BaCdGaF7 (C2/c): calculated and measured properties

### Volume
| source | value | notes |
|---|---|---|
| measured | 13.90 Å³/atom | 293 K, diffraction |
| HSE06 | 14.19 Å³/atom | calculated |
| r2SCAN | 13.9 Å³/atom | calculated |